DFT results

δ-titanium hydride; DFT (PBE); formation enthalpy: -0.49 eV/atom; vs lab value: formation enthalpy = -144.4 kJ/mol (powder, experimental value quoted from a compilation)
hafnium nitride (10-10) surface (#194), 8.1 Å film; vdW-DF-C09; density of electronic states g(E) within roughly 0.2 eV on either side of the Fermi level: 0.337 states/eV per atom